Calculated properties

* MgZn5O6 [R3]: PBE+D3(BJ) (remark: doubtful: it includes the strain energy of another functional's geometry) E_form -1.64 eV atom⁻¹
* In2GaAlAs4 [Cm]: DFT-PBE E_form -0.32 eV atom⁻¹
* Al₂O₈TaV [Cm, #8]: DFT-PBEsol E_form -2.82 eV atom⁻¹
* Pb4Sb2O [I4/mmm]: LAK (remark: doubtful: it includes the strain energy of another functional's geometry) E_form -0.28 eV atom⁻¹
* CoCuPt₂ [I4̄m2, #119]: DFT-PBE (remark: doubtful: it includes the strain energy of another functional's geometry) E_form -0.02 eV atom⁻¹
* CuInO₂ [P4mm, #99]: optB88-vdW (remark: doubtful: it includes the strain energy of another functional's geometry) E_form -0.90 eV atom⁻¹
* LaY2LuO6 [Cm]: DFT-PBEsol (remark: doubtful: it includes the strain energy of another functional's geometry) E_form -3.53 eV atom⁻¹
* B₂CLuNi₂ [I4/mmm, #139]: DFT (LDA) (remark: doubtful: it includes the strain energy of another functional's geometry) E_form -0.55 eV atom⁻¹
* S₆TiZr₂ [P3̄m1, #164]: DFT (LDA) (remark: doubtful: it includes the strain energy of another functional's geometry) E_form -1.49 eV atom⁻¹
* CSi [P6̄m2, #187]: DFT-PBEsol E_form 0.96 eV atom⁻¹; vs measured: CSi (phase not stated): formation enthalpy -67 kJ/mol (298 K)
* AlAs₂Ga₂N [P3m1, #156]: WC E_form -0.32 eV atom⁻¹
* GePt [P6₃mc, #186]: DFT-PBEsol (remark: doubtful: it includes the strain energy of another functional's geometry) E_form -0.13 eV atom⁻¹; vs measured: GePt (Pnma): formation enthalpy -90.79 kJ/mol (direct synthesis calorimetry)
* HfO₈Ti₂Zr [Pmm2, #25]: DFT-r2SCAN (remark: doubtful: it includes the strain energy of another functional's geometry) E_form -3.41 eV atom⁻¹
* Ni₂Pt [C2/m, #12]: MACE-MPA-0 (machine-learned potential) E_form -0.04 eV atom⁻¹
* CrKSSe [R3m, #160]: DFT-PBE E_form -0.88 eV atom⁻¹
* Mo3Fe3GaGe [Pm]: DFT-PBE E_form 0.01 eV atom⁻¹
* CrMoO₆ [Amm2, #38]: DFT-PBE (remark: doubtful: it includes the strain energy of another functional's geometry) E_form -1.58 eV atom⁻¹
* Hf2TiC3 [P-3m1]: PET-OMAD-S (machine-learned potential) E_form -0.95 eV atom⁻¹
* hexagonal Mg₂Ni: DFT (LDA) E_form -0.18 eV atom⁻¹; vs measured: formation enthalpy -36.3 kJ/mol (calorimetry)
* As₂O₈Pb₃ [C2, #5]: DFT-PBE (remark: doubtful: it includes the strain energy of another functional's geometry) E_form -1.25 eV atom⁻¹; vs measured: As2O8Pb3 (phase not stated): formation enthalpy -1780.2 kJ/mol (single crystal, 298.15 K)
* O₇Sc₂Sn₂ [Fd3̄m, #227]: DFT-PBE (remark: doubtful: it includes the strain energy of another functional's geometry) E_form -2.33 eV atom⁻¹
* ordered Ge₀.₅Si₀.₅O₂ [P312, #149]: DFT-r2SCAN E_form -2.38 eV atom⁻¹
* WMo3S8 [P63/mmc]: rev-vdW-DF2 E_form -1.09 eV atom⁻¹
* Ge₂Sc₂Se₅ [P3̄m1, #164]: rev-vdW-DF2 E_form -1.04 eV atom⁻¹
* GeMgO₂ [Pnma, #62]: rev-vdW-DF2 E_form -2.09 eV atom⁻¹
* Fe₆NiPt [P4/mmm, #123]: DFT-PBEsol E_form 0.01 eV atom⁻¹
* CdHg3S3Te [Pmm2]: DFT-r2SCAN (remark: doubtful: it includes the strain energy of another functional's geometry) E_form -0.14 eV atom⁻¹
* AsCoP₂W₂ [C2/m, #12]: DFT-PBE E_form -0.24 eV atom⁻¹
* Ba3SnTa2O9 [P63/mmc]: AM05 (remark: doubtful: it includes the strain energy of another functional's geometry) E_form -2.81 eV atom⁻¹
* NiTa₂Te₅, two-dimensional structure: DFT-PBEsol E_form -0.32 eV atom⁻¹
* AlLaLi₂ [Fm3̄m, #225]: DFT-r2SCAN E_form -0.21 eV atom⁻¹
* Al₃Ga₃NSb₅ [Pmm2, #25]: PET-OMAD-S (machine-learned potential) E_form 0.03 eV atom⁻¹